Simulation summary

Nb2Mn3Ge (#166)
functional: HSE06
remark: doubtful; without LO-TO splitting
highest-frequency Γ mode without LO–TO splitting: 384 cm-1

2H-molybdenum(IV) telluride (#194)
functional: rev-vdW-DF2
remark: without LO-TO splitting
highest-frequency Γ mode without LO–TO splitting: 284 cm-1
expt.: highest zone-centre phonon 290 cm⁻¹ (micro-Raman)

Ir4Co (R-3m)
functional: PET-OMat-S (machine-learned potential)
remark: without LO-TO splitting
highest-frequency Γ mode without LO–TO splitting: 256 cm-1

In2Al2SbAs3 (Cm)
functional: LDA
remark: without LO-TO splitting
highest-frequency Γ mode without LO–TO splitting: 352 cm-1

Hf2WAl3 (#166), uniaxial strain ∥ [0001]: -1.5%
functional: PBEsol
remark: without LO-TO splitting
highest-frequency Γ mode without LO–TO splitting: 491 cm-1

irarsite (IrAsS) (P213)
functional: PBEsol
remark: without LO-TO splitting
highest-frequency Γ mode without LO–TO splitting: 390 cm-1

ordered Ge0.625Si0.375 (#6), biaxially strained by +3.6% in the (001) plane
functional: Tersoff (force field)
remark: without LO-TO splitting
highest-frequency Γ mode without LO–TO splitting: 424 cm-1

hexagonal close-packed platinum
functional: EAM (force field)
remark: without LO-TO splitting
highest-frequency Γ mode without LO–TO splitting: 151 cm-1